DFT (LDA) predicts that the (100) surface of Al5PAs4 (I-4m2) (8.0 Å film) has an electron affinity of 4.37 eV.
DFT (r2SCAN) predicts that Zr substituting for Sc (site 2 of 2) in Sc$_2$GaAlO$_6$ (No. 146) (substitution level 1/8) has a net spin moment of the cell of 0.926 μB and a largest spin moment on one atom of 0.245 μB.
DFT (r2SCAN) gives the neutral F interstitial in GaS (No. 166) (biaxially strained by +2.4% in the (0001) plane, cell of 64 atoms) a computed widest gap near the Fermi level of 1.231 eV and a computed gap between filled and empty levels of 0.000 eV. Measurements on GaS (3-layer polytype, R-3m) find a band gap of 2.55 eV (film, room-temperature photoluminescence).
PBE+D3(BJ) gives a neutral C-on-Si antisite in 2H-SiC (P63mc) (36-atom cell, C-rich) (remark: doubtful: it includes the strain energy of another functional's geometry) a defect formation energy of 3.30 eV.
DFT (PBE) gives the (111) surface of TeS$_3$ (No. 229) (9.6 Å thick) a computed smallest direct gap of 0.442 eV.
SCAN gives a sheet of GaTe an ionization potential of 5.15 eV.
DFT (PBEsol) gives a neutral vacant O site in AuNiO$_2$ (No. 194) (32-atom host supercell, chemical potentials taken from the elemental phases) (remark: doubtful) a defect formation energy of 2.08 eV.
DFT (PBE) predicts that the (010) surface of BaPSe$_3$ (No. 14) (16.3 Å thick) has a surface energy of 0.38 J/m².
DFT (PBEsol) gives Mn2Cu3 (C2/m) a net moment of 1.29 μB per atom.
PET-OMat-S (machine-learned potential) predicts that AlGa$_3$Sb$_2$As$_2$ (No. 42) has an energy of formation of -0.23 eV per atom.
HSE06@PBE predicts that the (010) surface of Ga$_3$AlAs$_3$Sb (No. 8) (6.1 Å thick) has an ionization potential of 5.29 eV.
rVV10 gives NbMoTe$_4$ (No. 187) a lattice constant a of 3.669 Å, a lattice constant c of 14.04 Å, a density of 7.094 g/cm³, a mean distance to the nearest neighbour of 2.803 Å and a mean distance from Nb to its 6 nearest neighbours of 2.828 Å.